Computed values

monoclinic MgS2Se4Sr5 (C2/m) / DFT (PBEsol) / volume per atom 27.2 Å³ per atom
hexagonal NScZr (P-6m2), (11-20)-plane biaxial strain: -1.5% / DFT (PBEsol) / volume per atom 15.1 Å³ per atom
orthorhombic CoNiRhTi (Pmmm) / SOGGA11 / volume per atom 13.1 Å³ per atom
tetragonal Al4HfV2 (I4/mmm) / PET-OMat-S (machine-learned potential) / volume per atom 15.8 Å³ per atom
rhombohedral AlAs4In4Sb (R3m) / HSE06 hybrid DFT / volume per atom 28.6 Å³ per atom
In2AlNP2 (I-4m2) / SCAN+rVV10 / volume per atom 20.1 Å³ per atom
monoclinic Mg2MoO8Sc2W (C2/m) / DFT (PBEsol) (remark: not the ground state) / volume per atom 11.4 Å³ per atom
Mg2ZnCd3O6 (P1) / MACE-MPA-0+D3(BJ) (machine-learned potential) / volume per atom 14.1 Å³ per atom
MgZn3S2Se2 (R-3m) / DFT (PBEsol) / volume per atom 17.5 Å³ per atom
LiInTe2 (P-3m1) / DFT (PBEsol) / volume per atom 26.1 Å³ per atom
tetragonal CN2Ti4 (I4/mmm) / r²SCAN+SOC / volume per atom 11.0 Å³ per atom
Sr2Cd2SiGe (P4mm) / DFT (PBEsol) / volume per atom 25.1 Å³ per atom
orthorhombic Ca2O3Zn (Immm) / r²SCAN0 / volume per atom 12.7 Å³ per atom
rhombohedral O6TiV3 (R3) / HSE06 hybrid DFT / volume per atom 10.2 Å³ per atom
wurtzite BeO (P63mc), (11-20)-plane biaxial strain: +1.5% / r2SCAN meta-GGA / volume per atom 7.0 Å³ per atom; vs lab value: unstrained BeO (P63mc): volume = 6.90 Å³/atom (diffraction)
rhombohedral AlAs5BGa3 (R3m) / DFT (PBEsol) / volume per atom 20.9 Å³ per atom